Calculated properties

Ga3AlN2As2 (Pm, no. 6), -2% biaxial strain in the (001) plane by DFT-PBEsol → volume 15.7 Å³/atom
Ba2RuMgN (P4/mmm, no. 123) by r2SCAN+SOC → volume 26.5 Å³/atom
NpCo2Ge2 (I4/mmm, no. 139) by SevenNet-l3i5 (machine-learned potential) → volume 15.7 Å³/atom
alpha-CF4 (C2/c, no. 15), at 2 GPa by rVV10 → volume 11.0 Å³/atom; vs experimental value: CF4 (C2/c) at ambient pressure: volume 13.28 Å³/atom (diffraction)
Cr4AlGa (Cmmm, no. 65) by PET-OMat-S (machine-learned potential) → volume 12.6 Å³/atom
K2S5 (C2/m, no. 12) by DFT-PBEsol → volume 24.1 Å³/atom; vs experimental value: K2S5 (P212121): volume 26.66 Å³/atom (diffraction)
NbRuIr2 (P4/mmm, no. 123) by vdW-DF3-opt2 → volume 14.7 Å³/atom
InBP2 (P3m1, no. 156), -0.75% biaxial strain in the (0001) plane by DFT (r2SCAN) → volume 17.9 Å³/atom
ZrTiPd2Si4 (Pm, no. 6), +1.5% biaxial strain in the (001) plane by DFT (r2SCAN) → volume 15.7 Å³/atom
Mg3ZnV2O8 (R-3m, no. 166) by DFT-PBEsol → volume 10.4 Å³/atom
Nb2NiPt (P2/m, no. 10), +1.5% biaxial strain in the (001) plane by CHGNet 0.3.0 (machine-learned potential) → volume 15.9 Å³/atom
BeAs2 (C2/c), -1.6% biaxial strain in the (001) plane by hybrid DFT (HSE06) → volume 18.3 Å³/atom
Ag6CdGe (P4/mmm) by DFT-PBEsol → volume 17.0 Å³/atom
La2NiO4 (Cmce, no. 64) by DFT (r2SCAN) (remark: doubtful) → volume 13.6 Å³/atom; vs experimental value: volume 13.39 Å³/atom (diffraction)
C7H7ClO4 (P-1, no. 2), at 1 GPa by PET-MAD-S 1.6+D3(BJ) (machine-learned potential) → volume 9.3 Å³/atom; vs experimental value: C7H7ClO4 (P-1) at ambient pressure: volume 10.36 Å³/atom (120 K, diffraction)
Ta8Re (I4/mmm, no. 139) by DFT-PBEsol → volume 17.2 Å³/atom
BaAg2 (Cmmm, no. 65) by HISS → volume 31.0 Å³/atom; vs experimental value: BaAg2 (Imma): volume 27.99 Å³/atom (293 K, diffraction)
In8AlGaAs10 (Cm, no. 8), -2% uniaxial strain along [010] by PET-OMAD-S (machine-learned potential) → volume 26.9 Å³/atom
RuCo2Ni2Si10 (R3m, no. 160), -1.2% uniaxial strain along [0001] by DFT (r2SCAN) → volume 13.0 Å³/atom
Ca4Ir2PdPtN4 (Fmmm, no. 69) by PET-OMat-S (machine-learned potential) → volume 17.1 Å³/atom
FeCo8 (I4/mmm, no. 139), -0.8% uniaxial strain along [100] by DFT-PBEsol → volume 10.5 Å³/atom
BaPbAl4S8 (P422, no. 89), -3% biaxial strain in the (100) plane by DFT-PBEsol → volume 22.7 Å³/atom
PbSnTe2 (P-1, no. 2), C2/m order by rev-vdW-DF2 → volume 32.9 Å³/atom
Pb4Po3Te (Pm-3m, no. 221) by HISS → volume 35.9 Å³/atom
KYNb2O6 (I-42m) by DFT (LDA) → volume 11.9 Å³/atom
Co3NiAl4 (P3m1, no. 156) by r2SCAN+rVV10 → volume 12.7 Å³/atom
tetragonal MoGe2, +1.2% biaxial strain in the (100) plane by DFT (r2SCAN) → volume 15.3 Å³/atom; vs experimental value: unstrained MoGe2 (Pnma): volume 15.65 Å³/atom (diffraction)
LiF5 (I41/amd) by optB88-vdW → volume 11.7 Å³/atom
B4AlP3As2 (Imm2, no. 44) by PET-OMAD-S (machine-learned potential) → volume 14.0 Å³/atom
C14H10Cl4FeO2S7 (P-1) by r2SCAN+rVV10 → volume 14.0 Å³/atom; vs experimental value: volume 14.71 Å³/atom (296 K, diffraction)
HfZr2Co9 (R-3m, no. 166), +1% biaxial strain in the (0001) plane by DFT (r2SCAN) → volume 12.8 Å³/atom
Ca5Au4Cd (P4/mmm) by SevenNet-0 (machine-learned potential) → volume 25.2 Å³/atom